compound & symmetry & case & method & average volume per atom [Å^3/atom] & lab value \\
\hline
Pb$_2$SnS$_2$Te & Immm, orthorhombic & -4.5% biaxial strain in the (001) plane & DFT-LDA & 25.0 & - \\
Pb2TaSnO6 & P4/mmm & - & GGA-PBEsol & 13.6 & - \\
MoSSe & P63mc & - & PBE+D3(BJ) & 18.4 & - \\
Sr$_2$HfTiO$_6$ & Amm2, orthorhombic & +1.5% biaxial strain in the (001) plane & GGA-PBEsol & 13.2 & - \\
InAu$_3$O$_2$ & Pmma, orthorhombic & +2.25% uniaxial strain along [001] & r²SCAN & 19.4 & - \\
silver selenide (Ag$_2$Se) & Fm$\bar{3}$m, cubic & - & PET-OMat-S (machine-learned potential) & 22.3 & Ag2Se (P212121): volume 19.80 Å³/atom (diffraction) \\
ordered CdS$_{0.5}$Se$_{0.5}$ & R3m, rhombohedral & R3m order with 38% unlike pairs & SevenNet-l3i5 (machine-learned potential) & 28.0 & - \\
Pd$_2$NiSi$_6$ & Immm, orthorhombic & - & GGA-PBEsol & 14.9 & - \\
MgSn$_3$O$_4$ & Pm, monoclinic & at 2 GPa & GGA-PBE & 18.6 & - \\
Ta$_2$Nb$_4$C$_3$ & P$\bar{3}$m1, trigonal & -1.5% uniaxial strain along [1-100] & SevenNet-l3i5 (machine-learned potential) & 14.2 & - \\
cubic silver oxide & - & - & WC & 17.4 & volume 17.50 Å³/atom (diffraction) \\
HgAl$_5$ & P2/m, monoclinic & - & GGA-PBE & 18.0 & - \\
Al2NP & P-4m2 & - & r²SCAN & 14.8 & - \\
ordered WS$_{0.5}$Se$_{1.5}$ & P3m1, trigonal & - & rev-vdW-DF2 & 20.2 & - \\
FeB-type YPt & - & - & GGA-PBEsol & 21.4 & - \\
ordered Si$_{0.125}$Ge$_{0.875}$ & Cm, monoclinic & +2% biaxial strain in the (010) plane & r²SCAN & 23.2 & - \\